Ba4AgAuO6 (Cmcm): theory against experiment

Volume
- expt.: 18.22 Å³/atom (diffraction)
- calculated, PBEsol: 17.77 Å³/atom
- calculated, r2SCAN: 18.34 Å³/atom
- calculated, PET-OMAD-S (machine-learned potential): 17.94 Å³/atom